Calculated properties

According to MACE-MPA-0 (machine-learned potential), Ga2AlN2P (Cm, no. 8) has a K_0 of 106 GPa.
At the MACE-MPA-0 (machine-learned potential) level, CuNiCo4S8 (F-43m) shows an atomic volume of 14.9 A^3/atom.
According to PBE, the (001) surface of rock-salt ScBi (Fm-3m) (12.0 Å film) has a density of states within about 0.2 eV of the Fermi energy of 0.201 states/eV per atom.
At the PET-OMat-S+D3(BJ) (machine-learned potential) level, indium antimonide shows an atomic volume of 35.2 A^3/atom. As measured, it has a volume of 34.12 Å³/atom (diffraction).
According to PBE, Zr substituting for Sc (site 3 of 5) in ordered Sc0.875In0.125N (P2/m, no. 10) (with 14.3% zirconium) has a lattice parameter along the a axis of 5.566 Å, a lattice parameter b of 3.214 Å, a c-axis lattice parameter of 10.65 Å, an average nearest-neighbor distance at the 6-coordinate dopant site of 2.264 Å and a lattice volume change on a per-atom basis of 0.564 %.
According to r2SCAN, potassium aluminum molybdate (P-3m1, no. 164) has a lattice parameter along the a axis of 5.555 Å, a c-axis lattice parameter of 7.002 Å, a crystallographic density D_x of 3.425 g/cm³, an average distance from each atom to its closest neighbor of 1.858 Å and a closest atom–atom distance of 1.727 Å. Measurements on it find a = 5.545, c = 7.07 Å and a density of 3.42 g/cm³ (directly measured density).
According to r2SCAN, an atomically thin sheet of HfSn3Te4S4 has an average distance from each atom to its closest neighbor of 2.695 Å, a thickness between the outermost atoms of 3.832 Å, a lattice parameter along the a axis of 3.790 Å, a lattice parameter b of 13.68 Å, a mean interatomic distance between sulfur and its 3 nearest neighbouring atoms of 2.611 Å and a mean interatomic distance between tellurium and its 3 nearest neighbouring atoms of 2.910 Å.
According to PBE, the (0001) surface of NbW4 (R-3m) (9.3 Å film) has a workfunction of 4.17 eV.
At the PBE0@PBE level, the (11-20) surface plane of sodium bismuth fluoride (R-3m, no. 166) (8.2 Å thin film) shows a CBM depth below vacuum of 1.65 eV.
At the r2SCAN level, Na substituting for Ba in cubic barium chloride (sublattice concentration 1/8) shows a lattice parameter along the a axis of 7.296 Å, an average nearest-neighbor distance at the 8-coordinate dopant site of 3.126 Å and a lattice volume change on a per-atom basis of -1.512 %.
At the HSE06 level, the (110) surface plane of tantalum arsenide (I4_1md, no. 109) (7.3 Å thin film) shows a workfunction of 4.22 eV.
At the PBEsol level, the (010) surface plane of HfMoAs4 (Cm, no. 8) (5.0 Å thin film) shows a workfunction of 4.25 eV.
According to PBEsol, Zr3InCN3 (P4/mmm, no. 123) has an excess enthalpy over a mechanical mixture of Pm-3m In4CN3 and Pm-3m Zr4CN3 of 79.96 meV atom⁻¹.
At the HSE06@PBE level, the (10-10) surface of HgTe (P3221) (5.5 Å film) shows a computed direct gap E_g,dir of 1.042 eV. When bulk HgTe (zincblende, F-43m) is measured, the band gap is 0.0 eV (298 K, zero-gap, direct).
At the SevenNet-0 (machine-learned potential) level, Ni2InSb (Pmn2_1, no. 31) shows an atomic volume of 16.6 A^3/atom.
At the PET-OMat-S (machine-learned potential) level, Pd2CoCuIn8 (P422, no. 89) shows a Debye temperature derived from elastic moduli of 174.8 K.
According to r2SCAN, ordered PdGe0.5Si0.5 (P2_1, no. 4) has a density of states within about 0.2 eV of the Fermi energy of 0.285 states/eV per atom.
According to PBE, a neutral Zn vacancy (site 2 of 3) in MgHgZn3S5 (Cm) (30-atom cell, from the pure elements) has a ΔE_f of 4.12 eV.
At the PBE level, Ti substituting for Hf in HfZr2CN2 (I4mm, no. 107) (sublattice concentration 1/5) shows a lattice parameter along the a axis of 3.249 Å, a c-axis lattice parameter of 13.85 Å, an average nearest-neighbor distance at the 6-coordinate dopant site of 2.284 Å and a lattice volume change on a per-atom basis of -0.878 %.
According to LDA, In substituting for Al (site 1 of 2) in Sc3GaAl2N6 (P1, no. 1) (sublattice concentration 1/4) has a computed largest spacing between adjacent energy levels near the Fermi level of 2.796 eV and a computed E_LUMO − E_HOMO of 2.796 eV.
According to HSE06@PBE, the (010) surface plane of strontium sulfite (P2_1/m, no. 11) (15.7 Å thin film) has a CBM depth below vacuum of 1.35 eV.
According to WC, a neutral Be-site vacancy (site 3 of 3) in Cd3Be3S5Se (P3m1, no. 156) (supercell size: 36 atoms, reference: pure elements) (remark: doubtful: it includes the strain energy of another functional's geometry) has a ΔE_f of 3.89 eV.
At the PBE level, Ni8GeSi3 (Pm) shows a density of states within about 0.4 eV of the Fermi energy of 0.427 states/eV per atom.
According to PBEsol, the (001) surface plane of indium oxide (C2/c, no. 15) (5.3 Å thin film) has a CBM depth below vacuum of 5.20 eV. When In2O3 (Ia-3) is measured, the electron affinity is 4.45 eV.